As measured, Si0.5Ge0.5 (diamond-type random alloy, Fd-3m) has a highest zone-centre phonon of 490 cm⁻¹ (film, 300 K, Raman scattering). Tersoff (force field) predicts that wurtzite SiGe (P63mc) (+2.4% uniaxial strain along [11-20]) (remark: without LO-TO splitting) has a highest zone-center phonon frequency of 443 cm⁻¹.